DFT results

With DFT-HSE06, we obtain for C₁₇H₁₇O₂N (P1̄) a computed energy band gap of 3.67 eV. With DFT-HSE06, we obtain for Ni₅O₈ (R3̄m) a computed energy band gap of 2.07 eV. With r2SCAN+U, we obtain for LiMo₂(PO₄)₃ (C2) a computed energy band gap of 1.45 eV. With DFT-HSE06, we obtain for CeHf₃O₈ (P1̄) a computed energy band gap of 3.93 eV. With DFT-HSE06, we obtain for CsLi₂(OH)₃ (P2₁/m) a computed energy band gap of 5.92 eV. Calculations on SrPr₂Si₂S₈ (Cc) with DFT-HSE06 (remark: 4f levels left out) yield a computed energy band gap of 3.72 eV. Calculations on LiTeO₂Br (P2₁/m) with DFT-HSE06 yield a computed energy band gap of 3.53 eV. With DFT-HSE06, we obtain for CaAl2S4 (Fddd) a computed energy band gap of 4.58 eV. Measurements on it find a band gap of 4.63 eV (single crystal, 300 K, optical energy gap). Calculations on Al11O15N (P1) with DFT-HSE06 yield a computed energy band gap of 6.00 eV. Calculations on Hg2GeSiAs4 (I-4) with HSEsol yield a computed energy band gap of 0.16 eV. With DFT-HSE06, we obtain for Y₂TeSe₂ (Immm) a computed energy band gap of 2.14 eV. Calculations on Bi2Te3-type indium(III) telluride with rev-vdW-DF2 yield a computed energy band gap of 0.00 eV. As measured, In2Te3 (F-43m) has an optical gap of 1.03 eV (an indirect gap, from a Tauc plot, at an unstated temperature, by spectroscopic ellipsometry, on a polished bulk sample).